Simulation summary

When Rb2Hg2PdBr8 in #12 is calculated with r2SCAN and r2SCAN+rVV10, the static dielectric constant is 9.1.

In the lab, Hf0.5Zr0.5O2 (ferroelectric orthorhombic, Pca21) shows a static permittivity of 40 (film, 10 nm, C-V measurement). We ran r²SCAN on ordered Hf0.5Zr0.5O2 in #109 and found that its static dielectric constant is 74.2.

We ran r²SCAN on huntite (CaMg3(CO3)4) and found that its static dielectric constant is 8.0.

When GdCuO2 in #194 is calculated with GGA-PBEsol, the static dielectric constant is 12.4.